GeAs2O7 (space group P21)
functional: r2SCAN+rVV10
cell volume per atom: 12.9 Å³/atom

Cd2Li4P2Se (space group P-3m1)
functional: r²SCAN
cell volume per atom: 18.8 Å³/atom

ThPd12Ac3S16 (space group Fm-3)
functional: r²SCAN
cell volume per atom: 19.9 Å³/atom

Nb3Ru2O10 (space group P4_2/mnm)
functional: r²SCAN
cell volume per atom: 11.3 Å³/atom

ruthenium sesquisilicide (space group P-3m1)
functional: r²SCAN
cell volume per atom: 14.0 Å³/atom
measured: Ru2Si3 (P-4c2): volume = 13.47 Å³/atom (diffraction)

Sc5Pd7Cs5Te19 (space group P3m1)
functional: r2SCAN+rVV10
cell volume per atom: 29.5 Å³/atom

eta-Ni3Ti
functional: r²SCAN
cell volume per atom: 11.4 Å³/atom
measured: volume = 11.67 Å³/atom (diffraction)

Li12Cu10Te11 (space group C2)
functional: r2SCAN+rVV10
cell volume per atom: 18.8 Å³/atom

La2NSeF (space group P2_1/m)
functional: r²SCAN
cell volume per atom: 22.1 Å³/atom

KTe4 (space group P21/c)
functional: r2SCAN+rVV10
cell volume per atom: 38.1 Å³/atom

Zn3Ni12Si (space group Im-3m)
functional: r²SCAN
cell volume per atom: 10.9 Å³/atom

ordered AlGe0.75Si0.25Te (space group R-3m)
functional: r2SCAN+rVV10
cell volume per atom: 27.9 Å³/atom

CoYSi (space group Pnma)
functional: r²SCAN
cell volume per atom: 16.8 Å³/atom

MoK3O5 (space group C2/c)
functional: r2SCAN+U
cell volume per atom: 18.1 Å³/atom

π-germanium monosulfide
functional: r2SCAN+rVV10
cell volume per atom: 21.4 Å³/atom
measured: GeS (Pnma): volume = 20.54 Å³/atom (diffraction)

Bi4SnIn4 (space group I4/m)
functional: r2SCAN+rVV10
cell volume per atom: 28.7 Å³/atom

V8TlSe14S2 (space group Pm)
functional: r²SCAN
cell volume per atom: 25.9 Å³/atom

Ti6NbV7S26 (space group P-3)
functional: r²SCAN
cell volume per atom: 18.9 Å³/atom

Zn2NiB2F14 (space group R-3)
functional: r2SCAN+rVV10
cell volume per atom: 11.0 Å³/atom

ordered Zr1.5Ti0.5In2Si3Te (space group Pm)
functional: r2SCAN+rVV10
cell volume per atom: 21.1 Å³/atom

Hg4Ra5As2 (space group P-3m1)
functional: r2SCAN+D4
cell volume per atom: 42.7 Å³/atom

Hf4Te5 (space group Pmmn)
functional: r2SCAN+rVV10
cell volume per atom: 27.7 Å³/atom

Zr2Ba3O6 (space group I4/mmm)
functional: r²SCAN
cell volume per atom: 17.5 Å³/atom

Sr24Si7O36(SeO4) (space group P2)
functional: r²SCAN
cell volume per atom: 14.7 Å³/atom